DFT results

Experiment gives SnSSe (alloy, P-3m1) a band gap of 1.59 eV (nanostructure, diffuse reflectance). With PBE+D3(BJ), we obtain for SnSSe [Cm, #8] (Cm order with 42% unlike pairs) a calculated electronic band gap of 0.68 eV.
With r²SCAN, we obtain for indium gold aluminum phosphide (InAuAl2P4) [Pmm2, #25] a density of states N(E) averaged over approximately EF ± 0.2 eV of 0.340 states/eV per atom.
With PET-OMat-S (machine-learned potential), we obtain for lithium tantalum niobium oxide (Li2TaNbO6) [C2/m, #12] a mean atomic volume of 12.8 Å^3/atom.
Calculations on Nb2Cr2CN [P4mm, #99] (-4.5% uniaxial strain along [100]) with r²SCAN yield a calculated electronic band gap of 0.00 eV.
With PBE+D3(BJ), we obtain for W3TiS3Se5 [P3m1, #156] a ρ of 7.886 g/cc, an average distance from each atom to its closest neighbor of 2.473 angstrom, a length of lattice vector a of 3.265 angstrom, a c of 24.86 angstrom and an average distance from the Ti site to its 6 nearest neighbors of 2.466 angstrom.
Calculations on Ti3Co3GeSi2 [P-62m, #189] (-1% uniaxial strain along [1-100]) with GGA-PBE yield a ⟨ε⊥⟩ of 0.295 %.
Calculations on hafnium niobium nitride (Hf2NbN3) [I4/mmm, #139] (-2.4% uniaxial strain along [001]) with r²SCAN yield a length of lattice vector a of 3.177 angstrom, a c of 13.20 angstrom, a ρ of 12.26 g/cc, an average distance from each atom to its closest neighbor of 2.175 angstrom, a shortest bond length from N to its first coordination sphere of 2.120 angstrom and a maximum distance from N to its first-shell neighbors of 2.258 angstrom.
With GGA-PBEsol, we obtain for intermetallic MnFe2Co4Ni5 [Pmmm, #47] (at 4 GPa) a total magnetic moment per atom of 1.29 μB per atom.
Experimentally, Ga3InN4 (alloy, P63mc) has a band gap of 2.55 eV (film, 105 nm, 295 K, optical transmission). With HSE06@PBE, we obtain for Ga3InN4 [P3m1] a calculated electronic band gap of 1.82 eV.
With rigid-ion Morse (force field), we obtain for SnSi3O8 [Cmmm, #65] (+3.38% shear strain between [010] and [001]) an elastic strain energy of 1.025 meV atom⁻¹ and a shearing stress of 1.762 GPa.
Calculations on magnesium cadmium zinc telluride (MgCd3Zn2Te6) [P3m1, #156] with SevenNet-l3i5+D3(BJ) (machine-learned potential) yield a lowest q = 0 optical phonon frequency ν_opt (minus sign if imaginary) of 17.28 cm⁻¹.
As measured, NaSb (P21/c) has a volume of 29.80 Å³/atom (diffraction). With PBE+D3, we obtain for sodium antimonide (NaSb) [P6_3/mmc, #194] (started as NiAs type) a mean atomic volume of 28.4 Å^3/atom.
Calculations on palladium nickel germanide (PdNiGe) [P3m1, #156] with GGA-PBEsol (remark: doubtful: it relaxed to a cell whose proportions differ from the given one's by over 8%) yield a density of states N(E) averaged over approximately EF ± 0.2 eV of 0.564 states/eV per atom.
Measurements on BN (hexagonal layered, P63/mmc) find a smallest direct gap of 6.36 eV (film, 300 K, photocurrent excitation spectroscopy). Calculations on c-boron nitride (+3% uniaxial strain along [111], other dimensions held) with HSE yield a calculated lowest direct bandgap of 9.642 eV.
Calculations on scandium aluminum nitride (ScAlN2) [P4/mmm, #123] with GGA-PBEsol yield a calculated electronic band gap of 0.55 eV.
Experiment gives unstrained TiO2 (anatase, I41/amd) a hole mass of 0.8 m_e (298 K). Calculations on TiO2 [Fm-3m] (on the lattice of ZrO2) with LDA (VWN) yield a hole effective mass mh* harmonically averaged over directions of 0.581 m_0.
With MS2, we obtain for a 2D slab of HfSiTe (hafnium silicon telluride) (+2% biaxial strain in its plane) (remark: doubtful) a density of states N(E) averaged over approximately EF ± 0.2 eV of 0.286 states/eV per atom.
With GGA-PBEsol, we obtain for iron copper platinum boride (Fe2CuPtB4) [Pm, #6] a ΔEf of -0.15 eV per atom.
Calculations on Ta3NbS7Se [P3m1, #156] (+1.5% biaxial strain in the (0001) plane) with r2SCAN+SOC yield a calculated electronic band gap of 0.00 eV.
With RPBE, we obtain for a 2D slab of Cd2SSe a calculated electronic band gap of 0.57 eV.
With rev-vdW-DF2, we obtain for niobium zirconium titanium nitride (Nb2ZrTi2N5) [Cm, #8] (on the lattice of Hf2ZrTi2N5) a calculated electronic band gap of 0.00 eV.
With PBE+U, we obtain for Ba2SrNi2O5 [Immm] a ΔEf of -2.17 eV per atom.
Calculations on cesium-I (-1.6% uniaxial strain along [001]) with PET-OMAD-S (machine-learned potential) yield an elastic strain energy of -0.089 meV atom⁻¹ and a uniaxial stress (+ tensile, − compressive) of 0.128 GPa.
With PBE0@PBE, we obtain for Mg2LaTe3F [P-6m2, #187] (+1.6% biaxial strain in the (0001) plane) a calculated lowest direct bandgap of 3.244 eV.
With GGA-PBEsol, we obtain for scandium gallium oxide (ScGaO3) [C2/m, #12] (-2% uniaxial strain along [100]) an elastic strain energy of 2.354 meV atom⁻¹ and a uniaxial stress (+ tensile, − compressive) of -2.963 GPa.
Calculations on barium strontium titanium oxide (Ba2SrTi3O9) [P-3m1, #164] (-3% uniaxial strain along [11-20]) with GGA-PBE yield a length of lattice vector a of 5.656 angstrom, a c of 6.975 angstrom, a ρ of 5.696 g/cc, an average distance from each atom to its closest neighbor of 2.138 angstrom, a shortest bond length from O to its first coordination sphere of 1.972 angstrom and a maximum distance from O to its first-shell neighbors of 2.030 angstrom.
With GGA-PBE, we obtain for intermetallic HfTa [Cmmm, #65] a maximum distance from Ta to its first-shell neighbors of 2.969 angstrom.
With HSE06+D3(BJ), we obtain for Ti2Sn3O10 [Cmmm] (+1.5% shear strain between [001] and [010]) a calculated electronic band gap of 3.31 eV.
Calculations on intermetallic TiVCd [I4mm, #107] with GGA-PBEsol yield a ρ of 7.194 g/cc, an average distance from each atom to its closest neighbor of 2.712 angstrom, a length of lattice vector a of 2.712 angstrom, a c of 13.26 angstrom and an average distance from the Ti site to its 12 nearest neighbors of 2.845 angstrom.
Calculations on VOSe [Cmmm] (-1.2% uniaxial strain along [100]) with GGA-PBEsol yield a length of lattice vector a of 6.335 angstrom, a length of lattice vector b of 8.911 angstrom, a c of 2.937 angstrom, a ρ of 5.845 g/cc, an average distance from each atom to its closest neighbor of 2.088 angstrom and a shortest bond length from Se to its first coordination sphere of 2.428 angstrom.
With GGA-PBEsol, we obtain for Cd3SSe2 [I4/mmm, #139] a density of states N(E) averaged over approximately EF ± 0.2 eV of 0.237 states/eV per atom.
Calculations on intermetallic RuRhAl2 [P2/m, #10] with PET-MAD-S 1.6 (machine-learned potential) yield a ΔEf of -0.99 eV per atom.